Calculated properties

r2SCAN+D3(BJ) run on cubic Na₃SI (Pm3̄m), R32 starting configuration finished: calculated minimum direct band gap = 3.204 eV
rev-vdW-DF2 run on SnSSe, 2D sheet, -1.2% in-plane biaxial strain finished: softest optical mode frequency at q = 0 (negative if unstable) = 128.5 cm⁻¹
DFT (PBE) run on orthorhombic CuMn₂Si₄ (Cmcm) finished: largest on-site spin moment = 0.950 Bohr magnetons
MACE-MPA-0 (machine-learned potential) run on CsNbO3 (P4mm) finished: Hill shear modulus = 19.66 GPa, E_VRH = 52.90 GPa, ΔE (vs. Amm2 phase) = -48.59 meV/atom, VRH Poisson's ratio = 0.346
PET-OMat-S (machine-learned potential) run on monoclinic Pd₃IrSi₄ (Pm) finished: volume per atom = 14.9 Å³ per atom
hybrid DFT (HSE06) run on monoclinic FeVP₂S₆ (C2), external pressure of 2 GPa finished: largest on-site spin moment = 3.430 Bohr magnetons
DFT (PBE) run on CsCl-type rubidium chloride, biaxially strained by +2% in the (111) plane finished: calculated minimum direct band gap = 4.767 eV; vs lab value: unstrained RbCl (Fm-3m): band gap 8.29 eV
DFT (LDA) run on rock-salt zirconium nitride finished: volume per atom = 11.6 Å³ per atom; vs lab value: volume 11.99 Å³/atom (diffraction)
LAK run on hafnon (hafnium silicate), under uniaxial strain of +3.6% in the [100] direction finished: directionally averaged hole effective mass (harmonic mean) = 2.342 m0
DFT (PBEsol) run on cubic Ba₄As₃ (I4̄3d), under uniaxial strain of -4.5% in the [001] direction finished: volume per atom = 33.1 Å³ per atom
WC run on trigonal AlGa₂AsSb₂ (P3m1), biaxially strained by +0.5% in the (0001) plane finished: energy difference ΔE with respect to the unstrained lattice = 0.507 meV/atom, ⟨σ∥⟩ (tension positive) = 0.605 GPa
DFT (PBE) run on monoclinic Ga₃PAs₂ (Cm), +2.4% axial strain along [001] at fixed cross-section finished: effective mass of electrons = 0.03 m0
DFT (r2SCAN) run on trigonal ScAlO₃ (P3m1), external pressure of 4.5 GPa finished: directionally averaged hole effective mass (harmonic mean) = 1.706 m0
PET-OMAD-S (machine-learned potential) run on CuAu (Pm-3m) finished: E_f = -0.04 eV atom⁻¹; vs lab value: CuAu (P4/mmm): formation enthalpy -18 kJ/mol (at 320 K, by liquid tin solution calorimetry)
DFT (PBEsol) run on KNaNiF4 (I4mm), -2% uniaxial strain along [110] finished: largest on-site spin moment = 1.706 Bohr magnetons, energy difference ΔE with respect to the unstrained lattice = 1.185 meV/atom, uniaxial normal stress (compression negative) = -1.194 GPa
PBE+U run on tetragonal magnesium titanate (I4/mcm) (remark: doubtful) finished: effective mass of electrons = 0.95 m0
DFT (PBEsol) run on trigonal Cr₂Mo₂CN₃ (P3̄m1) finished: E_f = -0.55 eV atom⁻¹
DFT (PBE) run on LuSi2NbO8 (I-4m2), -3% biaxial strain in the (001) plane finished: volume per atom = 10.7 Å³ per atom
PET-OMat-S (machine-learned potential) run on rhombohedral tin dioxide (R32) finished: volume per atom = 26.6 Å³ per atom; vs lab value: SnO2 (P42/mnm): volume 11.91 Å³/atom (diffraction)
PET-OMat-S (machine-learned potential) run on tetragonal chalcocite (copper(I) sulfide), +1% axial strain along [110] at fixed cross-section finished: softest optical mode frequency at q = 0 (negative if unstable) = 49.38 cm⁻¹
DFT (PBEsol) run on orthorhombic SnCuAg₂ (Pmn2₁) finished: softest optical mode frequency at q = 0 (negative if unstable) = 77.64 cm⁻¹
DFT (PBEsol) run on Ni2InSb (Pmn21), +3.6% shear strain between [001] and [010] (remark: doubtful: the k-mesh, or the interpolation on it, may be too coarse) finished: density of electronic states g(E) within roughly 0.2 eV on either side of the Fermi level = 0.385 states/eV per atom
B3LYP run on rhombohedral BaTiO3 (R3m) finished: calculated minimum direct band gap = 4.515 eV; vs lab value: BaTiO3 (tetragonal, P4mm): smallest direct gap 3.13 eV (single crystal, 298 K, from k^2 extrapolation, optical absorption edge)
PET-OMAD-S (machine-learned potential) run on monoclinic Nb₂HfC₃ (C2/m), C2/m ordered phase, 39% dissimilar pairs finished: volume per atom = 11.4 Å³ per atom
LAK run on trigonal ordered Mg₀.₅Zn₀.₅Te (P3m1), +4.5% biaxial strain parallel to (112̄0), zero out-of-plane strain finished: energy difference ΔE with respect to the unstrained lattice = 36.88 meV/atom, ⟨σ∥⟩ (tension positive) = 3.624 GPa
DFT (PBEsol) run on monoclinic AlCoNa₂O₄ (C2/m) finished: calculated minimum direct band gap = 1.094 eV
DFT (PBEsol) run on SnHfS₂Se₂, 2D sheet, uniaxial ε = +1.5% along the shortest lattice translation finished: energy difference ΔE with respect to the unstrained lattice = 1.729 meV/atom, uniaxial membrane stress (negative in compression) = 0.965 N/m
rev-vdW-DF2 run on monoclinic Pb₅Ge₃O₈ (Cm), -3% biaxial strain parallel to (010), zero out-of-plane strain finished: mean nearest-neighbor separation = 2.110 Å, distance from germanium to the closest atom in its first coordination shell = 1.896 Å, longest center-to-vertex distance in the Ge coordination polyhedron = 1.976 Å
vdW-DF run on cubic Tl₂TeI₆ (Fm3̄m) finished: calculated band gap = 1.11 eV; vs lab value: Tl2TeI6 (P21/c): optical gap 1.47 eV (optical)
DFT (PBE) run on CsCl-type RuTa (remark: doubtful: the cell is unstable against strain in DFT) finished: elastic tensor component C11 = 122.1 GPa, elastic tensor component C12 = 317.9 GPa, elastic tensor component C44 = 81.83 GPa
PET-OMat-S (machine-learned potential) run on monoclinic Cu₆Na₃K₃As₄ (Cm), biaxially strained by -1.5% in the (001) plane finished: energy difference ΔE with respect to the unstrained lattice = 0.818 meV/atom, ⟨σ∥⟩ (tension positive) = -0.380 GPa
DFT (PBEsol) run on orthorhombic Pb₃SnS₄ (Cmmm), external pressure of 6 GPa finished: longest center-to-vertex distance in the S coordination polyhedron = 2.890 Å, relative volume change = -8.099 %